Simulation summary

PBE run on Fe2MnMg3 (No. 227) finished: volume = 16.2 Å³/atom
LDA run on GaCsOSe (No. 25), 1 GPa finished: volume = 23.9 Å³/atom
PBEsol run on CsCl-type HgCa (No. 221) finished: volume = 25.8 Å³/atom
PBEsol run on YSc3N (No. 221) finished: volume = 19.2 Å³/atom
GFN1-xTB (tight binding) run on wurtzite cuprous chloride, under uniaxial strain of +2% in the [1-100] direction finished: volume = 21.0 Å³/atom [lab value: unstrained CuCl (P63mc): volume 21.25 Å³/atom (diffraction)]
revPBE+D3 run on wurtzite AlN (P63mc) finished: volume = 10.5 Å³/atom [lab value: volume 10.43 Å³/atom (diffraction)]
PET-OMat-S (machine-learned potential) run on PbZrO3 (lead zirconium oxide) (No. 38), (010)-plane biaxial strain: -0.5% finished: volume = 14.9 Å³/atom [lab value: unstrained PbZrO3 (Amm2): volume 14.36 Å³/atom (diffraction)]
PBEsol run on β-AlGaO3 finished: volume = 10.1 Å³/atom
EAM (force field) run on W2Mo (P-3m1), -0.75% biaxial strain in the (0001) plane finished: volume = 15.7 Å³/atom
PET-OMAD-S (machine-learned potential) run on zincblende indium(III) arsenide, under uniaxial strain of -2% in the [001] direction finished: volume = 28.1 Å³/atom [lab value: unstrained InAs (F-43m): volume 27.79 Å³/atom (diffraction)]
PBEsol run on ordered Sc0.4In0.4Ga0.2N (No. 44) finished: volume = 11.5 Å³/atom
LDA run on Li3VO4 (trilithium vanadate) (No. 62) finished: volume = 10.3 Å³/atom [lab value: Li3VO4 (Pmn21): volume 10.65 Å³/atom (diffraction)]
BKS (force field) run on orthorhombic tridymite (silicon dioxide) (No. 20), (001)-plane biaxial strain: -2% finished: volume = 14.2 Å³/atom [lab value: unstrained SiO2 (C2221): volume 15.08 Å³/atom (diffraction)]
LAK run on Bi2K (No. 227) finished: volume = 38.9 Å³/atom
PBEsol run on Bi2FeCr (No. 164) finished: volume = 20.2 Å³/atom
PBEsol run on Si2CGe (No. 25) finished: volume = 15.4 Å³/atom